## rhombohedral PbGe4Se3Te2 in No. 160
mBJ results
mean electron mass: 0.25 electron masses

## ZrTa7Si8 in Pmmm
GGA-PBEsol results
density of states within about 0.4 eV of the Fermi level: 0.412 states/eV per atom

## PdNi7Ge4Si4 in Pm, -0.8% uniaxial strain along [001]
r²SCAN results
lattice constant a: 5.308 Å
lattice constant b: 6.818 Å
lattice constant c: 5.726 Å
density: 7.375 g/cm³
mean distance to the nearest neighbour: 2.302 Å
shortest distance from Si to its first shell of neighbours: 2.243 Å

## Cd2HgSeTe2 in P3m1
GGA-PBE results
calculated band gap: 0.00 eV

## trigonal Ga5AlN5Sb in No. 156
GGA-PBEsol results
volume: 13.6 Å³ per atom

## hexagonal Cr2SbTe in No. 187, +2.4% (0001) biaxial strain
r2SCAN+rVV10 results
density of states within about 0.2 eV of the Fermi level: 0.294 states/eV per atom
mean Fermi velocity: 4.710 10⁵ m/s
spin polarisation near the Fermi level: 91.62 %
largest spin moment on one atom: 3.683 μB
energy relative to the unstrained cell: 9.772 meV/atom
mean in-plane stress, positive in tension: 2.976 GPa

## cubic FeRhPdSn in No. 216, 15 GPa
GGA-PBEsol results
volume: 14.1 Å³ per atom

## cubic Nb2CoAl in No. 216
PW91 results
density of states within about 0.2 eV of the Fermi level: 1.198 states/eV per atom
mean Fermi velocity: 2.095 10⁵ m/s
spin polarisation near the Fermi level: -40.90 %
largest spin moment on one atom: 0.857 μB

## monoclinic SiO2 in No. 15, -0.8% (010) biaxial strain
GGA-PBE results
energy relative to the unstrained cell: 0.738 meV/atom
mean in-plane stress, positive in tension: -0.652 GPa

## orthorhombic Sn2N2S in No. 71
SevenNet-l3i5 (machine-learned potential) results
shear modulus (Hill average): 48.55 GPa
Young's modulus (Hill average): 125.2 GPa
Poisson's ratio (Hill average): 0.290
longitudinal speed of sound in a polycrystal: 5.391 km/s
transverse speed of sound in a polycrystal: 2.933 km/s
elastic Debye temperature: 375.1 K

## monoclinic Ge2SiN4 in No. 9, 16 GPa
GGA-PBE results
remark: doubtful
hole mass (harmonic mean over directions): 1.301 m_e

## orthorhombic TaBi2VO10 in No. 38
GGA-PBEsol results
density: 5.615 g/cm³
mean distance to the nearest neighbour: 1.886 Å
lattice constant a: 7.142 Å
lattice constant b: 7.041 Å
lattice constant c: 9.526 Å
mean distance from the Bi site to its 5 nearest neighbours: 2.053 Å

## CdO in F-43m
LDA results
shear modulus (Hill average): 15.32 GPa
Young's modulus (Hill average): 44.05 GPa
elastic constant C11: 126.1 GPa
elastic constant C12: 113.7 GPa
elastic constant C44: 27.54 GPa
Poisson's ratio (Hill average): 0.438

## trigonal CdNiO2 in No. 156, in the unit cell of CdZnO2
LDA results
net moment: 0.50 μB per atom

## wurtzite ZnSe in No. 186
PW91 results
volume: 23.6 Å³ per atom
experiment: volume = 22.39 Å³/atom (diffraction)

## RbAu3Se2 in P-3m1
revPBE results
calculated smallest direct gap: 2.252 eV

## monoclinic GeC in No. 6, ε_[100] = -0.5%, uniaxial
PET-OMat-S (machine-learned potential) results
volume: 12.7 Å³ per atom

## rhombohedral CoNi2Cu in No. 160, ε_[11-20] = -2.4%, uniaxial
GGA-PBEsol results
calculated band gap: 0.00 eV

## monoclinic SnWO5 in No. 8, -0.75% (001) biaxial strain
GGA-PBEsol results
calculated smallest direct gap: 2.107 eV

## cubic SrMgHfTiO6 in No. 216, 8 GPa
GGA-PBE results
volume: 12.2 Å³ per atom

## tetragonal CuO in No. 131
HSE06+D3(BJ) results
calculated band gap: 0.00 eV

## monoclinic Mg5HgO6 in No. 10
GGA-PBE results
density: 5.466 g/cm³
mean distance to the nearest neighbour: 2.136 Å
lattice constant a: 5.375 Å
lattice constant b: 3.088 Å
lattice constant c: 7.654 Å
β of the conventional cell: 90.41 °

## monoclinic K2Cu2Cl3Br3 in No. 8
GGA-PBE results
remark: doubtful: it includes the strain energy of another functional's geometry
energy of formation: -1.00 eV per atom

## rhombohedral PbTiTe3 in No. 160
SevenNet-l3i5 (machine-learned potential) results
remark: doubtful: it includes the strain energy of another functional's geometry
energy of formation: -0.48 eV per atom